Computed values

| Formula | Space group | System | experiment | Method | Remark | Highest zone-center phonon frequency [cm⁻¹] |
|---|---|---|---|---|---|---|
| Al2NiRu | No. 123 | shear strain of +1.5% between the [100] and [001] directions | - | MACE-MPA-0 (machine-learned potential) | without LO-TO splitting | 375 |
| Mo3S8Zr | No. 25 | - | - | GFN1-xTB (tight binding) | doubtful: it relaxed to a cell whose proportions differ from the given one's by over 8%; without LO-TO splitting | 384 |
| CdI2-type platinum diselenide | - | +1% [0001] uniaxial strain | - | rev-vdW-DF2 | without LO-TO splitting | 221 |
| Bi2InTl | No. 156 | - | - | SevenNet-l3i5 (machine-learned potential) | without LO-TO splitting | 122 |
| Ga2NSb | No. 115 | - | - | PET-OMAD-S (machine-learned potential) | without LO-TO splitting | 439 |
| hexagonal molybdenum phosphide | - | -1.6% [0001] uniaxial strain | unstrained MoP (P-6m2): highest zone-centre phonon 409 cm⁻¹ (single crystal, Raman at room temperature) | SevenNet-0 (machine-learned potential) | without LO-TO splitting | 336 |
| SnGeSi6 | R3m | at 3 GPa | - | PBE | without LO-TO splitting | 484 |
| 2H-silicon | - | +1% strain along the [1-100] axis, no transverse cell relaxation | unstrained Si (4-layer polytype, P63/mmc): highest zone-centre phonon 516 cm⁻¹ (powder, Raman at room temperature) | SCC-DFTB (tight binding) | without LO-TO splitting | 506 |